Calculated properties

KMnSb in Cmcm; r²SCAN+rVV10; formation energy: -0.50 eV atom⁻¹
YPt in Pm-3m; r2SCAN; total solar absorptance of a smooth, flat surface: 38 %; −ε1/ε2 at 633 nm: 0.31; reflectivity at 633 nm: 52 %; light transmittance τv of a layer of thickness 10 nm under daylight illumination: 42 %
Ag2AlIO6 in Fm-3m; r2SCAN; magnetic moment per atom: 0.00 μB per atom
ScCuAu in Cmcm; r2SCAN; average volume per atom: 17.2 Å^3/atom
GaOCl in Pca2_1; a calculation of effective masses (r²SCAN on HSE06+D3's structure, without spin-orbit coupling); mh* along the lightest direction: 2.01 m_e; largest principal effective mass of holes: 11.1 m_e; separation ΔE between the top valence band and the next lower band at the hole band edge: 0.14 eV; smallest splitting between the lowest and next conduction bands near the conduction band minimum: 2.99 eV; minimum splitting between the top two valence bands near the VBM: 0.02 eV
NbOBr2 in C2; r2SCAN; average volume per atom: 24.1 Å^3/atom
CoSCl6 in R-3; r2SCAN; TD-DFT optical penetration depth δp at λ = 30.4 nm: 123.2 nm; TD-DFT optical penetration depth δp at λ = 58.4 nm: 8.1 nm; R(30.4 nm) from TDDFT: 0.47 %; R(58.4 nm) from TDDFT: 13.8 %; attenuation length at λ = 30.4 nm normalized to its value at λ = 58.4 nm: 15.3
ScMoC2 in P6_3/mmc; isotropic Eliashberg theory in r²SCAN; isotropic Migdal–Eliashberg critical temperature: 52.7 K
HgXe3 in P6_3/mmc; r²SCAN+D4; electron effective mass for density of states calculations: 4.57 m_e; smallest splitting between the lowest and next conduction bands near the conduction band minimum: 0.00 eV; minimum directional electron effective mass: 0.34 m_e; energy separation to the next conduction band at the CBM: 0.02 eV; m*_DOS,h: 10.30 m_e; minimum splitting between the top two valence bands near the VBM: 0.00 eV
orthorhombic LiInS2; G0W0 with spin-orbit coupling; calculated bandgap energy: 3.88 eV [observed: band gap 3.72 eV (orthorhombic wurtzite-type (beta-NaFeO2 type), single crystal, 80 K, optical absorption edge)]
CsNa2CuO2 in I4/mmm; r²SCAN+rVV10; formation energy: -1.25 eV atom⁻¹
Ra2AuPb in Fm-3m; PBEsol; magnetic moment per atom: 0.00 μB per atom